First-principles data

Task: estimate the r²SCAN result for Fe1 Sb2 (I4/mcm, tetragonal) (remark: not the ground state).
Answer: density of states within about 0.2 eV of the Fermi level 0.484 states/eV per atom, spin polarisation near the Fermi level -14.23 % and largest spin moment on one atom 2.604 μB

Q: What does GGA-PBEsol give for MgZnO2 (P3m1) (+1% biaxial strain in the (0001) plane)?
A: The energy relative to the unstrained cell is 1.323 meV/atom and the mean in-plane stress, positive in tension is 1.891 GPa.

Task: estimate the GGA-PBEsol result for GeSiO4 (P21) (+0.8% biaxial strain in the (001) plane).
Answer: mean electron mass 0.57 m_e

Task: estimate the HSE06+D4 result for In2 S1 (Pn-3m, cubic).
Answer: calculated band gap 0.0 eV

Q: What does SevenNet-0 (machine-learned potential) give for Cu2NiSn (Amm2) (+2.4% uniaxial strain along [010])?
A: The volume is 14 Å³/atom.
As measured, unstrained Cu2NiSn (Fm-3m) has a volume of 13.26 Å³/atom (diffraction).

Q: What does WC give for Ba1 F6 Ge1 (R-3m, rhombohedral) (+1.6% biaxial strain in the (0001) plane) (remark: without LO-TO splitting)?
A: The top optical phonon is 569 cm-1.

Task: estimate the r²SCAN result for GaAlBN3 (Cm) (remark: doubtful: it includes the strain energy of another functional's geometry).
Answer: energy of formation -0.6 eV/atom

Q: What does GGA-PBE give for Ca1 F6 In1 Li1 (P-31c, trigonal) (on the lattice of LiCaGaF6)?
A: The static permittivity is 7.

Q: What does GGA-PBEsol give for Mg4H7F (Amm2) (-1% uniaxial strain along [010])?
A: The static permittivity is 10.

Task: estimate the GGA-PBEsol result for Co1 Ir1 Ru1 (P3m1, trigonal) (+2% uniaxial strain along [11-20]).
Answer: lattice constant a 2.643 Å, lattice constant c 6.306 Å, density 15.13 g/cm³, mean distance to the nearest neighbour 2.555 Å, shortest distance from Ru to its first shell of neighbours 2.538 Å and longest distance from Ru to its first shell of neighbours 2.695 Å

Task: estimate the MACE-MPA-0 (machine-learned potential) result for LaY (P3m1).
Answer: volume 35 Å³/atom

Task: estimate the GGA-PBE result for Mn2 Si1 Tm1 (P63/mmc, hexagonal).
Answer: lattice constant a 5.216 Å and lattice constant c 15.69 Å